Zr4FeCu3 in P4/mmm by PBEsol+DMFT => largest long-lived d-shell local moment in the paramagnetic state 0.690 μB, maximum instantaneous local moment of a d shell 1.829 μB, QP mass enhancement 1.251
SrMgSi4 (strontium magnesium silicide) in No. 191 by DFT-PBEsol => mean atomic volume 19.1 Å³ per atom
Pd-Pt-Ni compound PdPt4Ni3 in No. 139 by DFT (r2SCAN) => formation energy per atom -0.12 eV/atom
Zr-Zn-Bi compound Zr6ZnBi2 in No. 189 by DFT (r2SCAN) => mean atomic volume 22.7 Å³ per atom
Fe-Pt compound FePt2 in No. 141 by MACE-MPA-0 (machine-learned potential) (remark: not the ground state) => formation energy per atom -0.22 eV/atom
VMo3S7Se in No. 8, [001] axis strained uniaxially by -2% by HSE06+D3(BJ) => D(E) averaged from about 0.4 eV below to about 0.4 eV above EF 0.196 states/eV per atom, ΔE vs. the undeformed cell 5.108 meV/atom, uniaxial normal stress (compression negative) -4.923 GPa
L10 NiPt in P4/mmm, -1.2% biaxial strain in the (100) plane by DFT (r2SCAN) => magnetization M 0.63 Bohr magnetons per atom; vs observed: unstrained NiPt (disordered, Fm-3m): saturation moment per atom 0.25 μB (disordered, vibrating sample magnetometer)
Ti2NbMoS8 (titanium niobium molybdenum sulfide) in No. 25 by DFT (LDA) => D(E) averaged from about 0.4 eV below to about 0.4 eV above EF 0.509 states/eV per atom
In3Ga5Se5S3 in No. 156 by SCAN => calculated direct gap Eg,dir 1.194 eV
Mg2FeO4 in Cmmm, spins parallel by DFT-PBEsol => D(E) averaged from about 0.4 eV below to about 0.4 eV above EF 0.455 states/eV per atom, spin polarisation near the Fermi level -99.92 %, maximum atom-resolved spin moment 1.753 μB
Ti3S4Te2 in No. 156 by HSE06+D3(BJ) => D(E) averaged from about 0.2 eV below to about 0.2 eV above EF 0.189 states/eV per atom
TaGe2 in Pnma by r2SCAN-L => D(E) averaged from about 0.4 eV below to about 0.4 eV above EF 0.456 states/eV per atom
In6S7 in P21/m by DFT (r2SCAN) => unit-cell parameter a 9.169 Å, lattice parameter b 3.909 Å, c 17.37 Å, density ρ 4.979 g/cc, average nearest-neighbour interatomic distance 2.606 Å, lattice angle β of the conventional cell 101.9 °; vs observed: a = 9.09, b = 3.887 Å (crystal structure determination, on the paper's own axes)
Mo3Co4Sn2 in P-3m1 by AM05 => D(E) averaged from about 0.2 eV below to about 0.2 eV above EF 1.234 states/eV per atom, spin polarisation near the Fermi level -31.01 %, maximum atom-resolved spin moment 1.339 μB
CoRh2Se4 in C2/m by DFT-PBEsol => unit-cell parameter a 11.86 Å, lattice parameter b 3.652 Å, c 6.305 Å, density ρ 8.141 g/cc, average nearest-neighbour interatomic distance 2.427 Å, lattice angle β of the conventional cell 119.8 °
Sb4Ta2O11 in No. 2 by hybrid DFT (HSE06) => calculated E_gap 3.77 eV